4H-Br2Cd | HSE06+D3 | magnetic moment per atom: 0.00 μB/atom
cubic Laves phase Al2Tm | r2SCAN (remark: 4f moments left out) | magnetic moment per atom: 0.00 μB/atom; vs experiment: saturation moment per atom = 2.137 μB (2 K, SQUID magnetometry)